First-principles data

At the r2SCAN+rVV10 level, SnSb3 (R-3m) shows a formation energy of 0.00 eV per atom.
At the HSEsol level, Ag4PbZn7In4Te16 (I-4) shows a formation energy of -0.43 eV per atom.
At the DFT (r2SCAN) level, Sc2TiPt3 (Immm) shows a formation energy of -1.23 eV per atom.
At the DFT (r2SCAN) level, TiSi2 (P6422) (no spin) shows a formation energy of -0.51 eV per atom. Experimentally, TiSi2 (Fddd) has a formation enthalpy of -170 kJ/mol, or -0.59 eV per atom (give or take 0.029, by high-temperature calorimetry).
According to DFT (r2SCAN), Mg3Ag4In (R-3m) has a formation energy of -0.19 eV per atom.
According to DFT (r2SCAN), Sr3Lu4O9 (R3) has a formation energy of -3.50 eV per atom.
At the r2SCAN+rVV10 level, As2Se3 (R-3m) (without spin polarization) shows a formation energy of -0.10 eV per atom. In the lab, As2Se3 (phase not stated) shows a formation enthalpy of -102.6 kJ/mol.
At the DFT (r2SCAN) level, Hg3Al2Se6 (R3) shows a formation energy of -0.58 eV per atom.
At the DFT (r2SCAN) level, Zn16O15Se (Cm) shows a formation energy of -1.55 eV per atom.
At the r2SCAN+U level, MgNi7Ge12O32 (Cm) shows a formation energy of -1.74 eV per atom.
According to DFT (r2SCAN), Mo3Al2C (P4132) has a formation energy of -0.20 eV per atom.
According to DFT (r2SCAN), anti-bixbyite Zn3N2 has a formation energy of -0.03 eV per atom. Experiment gives it a formation enthalpy of -22.6 kJ/mol (cubic, 298 K).
At the r2SCANh level, Ag4In3Al(SeO4)8 (C2/m) shows a formation energy of -0.95 eV per atom.
According to revTPSS, CaPd6Bi (P4/mmm) has a formation energy of -0.38 eV per atom.
At the DFT (r2SCAN) level, Ti7SiN8 (Fm-3m) shows a formation energy of -1.67 eV per atom.
At the r2SCANh level, BeSiAsP (Cc) shows a formation energy of -0.39 eV per atom.
At the DFT (r2SCAN) level, CsSbS2 (P2_1/c) shows a formation energy of -0.88 eV per atom.
At the DFT (r2SCAN) level, Fe5Al6 (I4/mmm) shows a formation energy of -0.20 eV per atom.
At the DFT (r2SCAN) level, Hf8O15 (P1) (without spin polarization) shows a formation energy of -3.67 eV per atom.
According to DFT (r2SCAN), Ba7ZnW8O32 (P1) has a formation energy of -2.75 eV per atom.
According to DFT (r2SCAN), Sr4Sn3O10 (Pbca) has a formation energy of -2.55 eV per atom.
At the DFT (r2SCAN) level, Cu2InO4 (I41/a) shows a formation energy of -1.10 eV per atom.
At the DFT (r2SCAN) level, Zr3BeP2 (Pnma) shows a formation energy of -1.19 eV per atom.
According to hybrid DFT (HSE06), SrPH (Pnma) has a formation energy of -0.83 eV per atom.